Simulation summary

formula; space group; functional; B_0 [GPa]; experimental value
ZrOTe; P4/nmm; r²SCAN; 43; -
V2MoRu; Fm-3m; r²SCAN; 259; -
Fe6IrSi; P4/mmm; r²SCAN; 167; -
LiMnCl3; R-3; r2SCAN+U+rVV10; 37; -
Mg(OH)F; Pnma; r²SCAN; 75; -
AlV3O9; C2/c; r2SCAN+rVV10; 49; -
Mg3FeO4; C2/m; r2SCAN+U; 168; Mg3FeO4 (alloy, Fm-3m): bulk modulus = 162 GPa (X-ray diffraction in a diamond anvil cell at 300 K)
Co4Ir5; Immm; r²SCAN; 282; -
Zr2Ta2C3; R-3m; r²SCAN; 244; -
TlHoTe2; R-3m; r²SCAN; 34; -
Ga2UO6; P-31m; r2SCAN+U; 214; -
Na3HgBi; P21/m; r2SCAN+rVV10; 21; -
ZrSi2-type hafnium disilicide; -; PBEsol; 140; -
Sc4NiGe8; Pmm2; PBEsol; 94; -
TbZnSbO; P4/nmm; r²SCAN; 75; -
Zr2TaGe2; P4/mbm; r²SCAN; 156; -